Computed values

We ran r²SCAN on NaAgS (space group F$\bar{4}$3m) and found that its formation energy is -0.69 eV/atom.

When ZrV3B4 (space group Pmm2) is calculated with LAK (remark: doubtful: it includes the strain energy of another functional's geometry), the formation energy is -0.77 eV/atom.

When PdGeS4 (space group P2/m) is calculated with SevenNet-l3i5 (machine-learned potential) (remark: doubtful: it includes the strain energy of another functional's geometry), the formation energy is -0.19 eV/atom.

When CaPbTe$_2$ (space group R$\bar{3}$m) is calculated with WC (remark: doubtful: it includes the strain energy of another functional's geometry), the formation energy is -0.98 eV/atom.

When Mg$_4$ClF$_7$ (space group Pm) is calculated with r²SCAN, the formation energy is -3.49 eV/atom.

We ran GGA-PBEsol on MgTiO3 (space group C2/m) and found that its formation energy is -3.00 eV/atom. As measured, MgTiO3 (R-3) has a formation enthalpy of -1570 kJ/mol (298 K, Kubaschewski's thermochemical tables).

We ran DFT-LDA on CdInAsS (space group R3m) (remark: doubtful: it includes the strain energy of another functional's geometry) and found that its formation energy is -0.42 eV/atom.

We ran DFT-LDA on MgCd$_2$C$_3$N$_6$ (space group C2/m) and found that its formation energy is -0.43 eV/atom.

We ran PET-MAD-S 1.6 (machine-learned potential) on Ca$_3$Ga$_2$As$_4$ (space group C2/c) and found that its formation energy is -1.03 eV/atom.

When CoIr$_3$Ni (space group Cm) is calculated with HSE (remark: doubtful), the formation energy is -0.05 eV/atom.

When LaNiN (space group P4$_2$/mmc) is calculated with rSCAN (remark: doubtful: it includes the strain energy of another functional's geometry), the formation energy is -0.99 eV/atom.

We ran r²SCAN on SrAu$_2$O$_2$ (space group I4$_1$/amd) and found that its formation energy is -1.23 eV/atom.

We ran GGA-PBEsol on YGaN2 (space group I-42d) and found that its formation energy is -1.01 eV/atom.

When Sc$_2$HfN (space group Immm) is calculated with AM05 (remark: doubtful: it includes the strain energy of another functional's geometry), the formation energy is -0.95 eV/atom.

When YScPd$_2$Ga$_2$ (space group P$\bar{3}$m1) is calculated with r2SCAN+SOC, the formation energy is -0.93 eV/atom.

We ran DFT-LDA on MoRh$_6$Ga (space group P4/mmm) and found that its formation energy is -0.33 eV/atom.

We ran HSE on TaMoPd2 (space group Cmmm) (remark: doubtful: it includes the strain energy of another functional's geometry) and found that its formation energy is -0.19 eV/atom.

When BeAg₂GeS₄ (space group I-4) is calculated with PET-OMAD-S (machine-learned potential), the formation energy is -0.46 eV/atom.

We ran r2SCAN+D3(BJ) on BaSr (space group Cmmm) and found that its formation energy is 0.00 eV/atom.

When VPtGe (space group P21/m) is calculated with rMS-RPBEl (remark: doubtful: it includes the strain energy of another functional's geometry), the formation energy is -0.51 eV/atom.

When KNa$_2$Sb (space group R3m) is calculated with r²SCAN, the formation energy is -0.52 eV/atom.

When Al5N2P2As (space group R3m) is calculated with DFT-LDA (remark: doubtful: it includes the strain energy of another functional's geometry), the formation energy is -0.66 eV/atom.

When NaGaSe2 (space group I4/mcm) is calculated with WC, the formation energy is -0.89 eV/atom.

When SrTeO$_4$ (space group P2/c) is calculated with r²SCAN, the formation energy is -1.96 eV/atom.

When ordered Mg$_{0.5}$Zn$_{0.5}$ThN$_2$ (space group Pmm2) is calculated with rev-vdW-DF2 (remark: doubtful: it includes the strain energy of another functional's geometry), the formation energy is -1.20 eV/atom.

When Ti$_2$Co$_2$Al (space group Immm) is calculated with GGA-PBEsol, the formation energy is -0.46 eV/atom.

We ran PET-OMat-S (machine-learned potential) on Ti₃AuN (space group P6₃/mmc) and found that its formation energy is -0.96 eV/atom.

We ran GGA-PBEsol on CsGeO$_6$I (space group P312) and found that its formation energy is -1.23 eV/atom.

When ordered Ca$_4$Sn$_{0.5}$Ge$_{0.5}$P (space group I4/mmm) is calculated with HSE, the formation energy is -0.80 eV/atom.

We ran PET-OMat-S (machine-learned potential) on Sr$_2$AuSb (space group Amm2) and found that its formation energy is -0.89 eV/atom.

We ran r²SCAN on LuY3Ag2 (space group P4/mmm) and found that its formation energy is -0.20 eV/atom.

We ran PET-MAD-S 1.6 (machine-learned potential) on In$_3$Ga$_2$AsBi$_4$ (space group Imm2) and found that its formation energy is -0.10 eV/atom.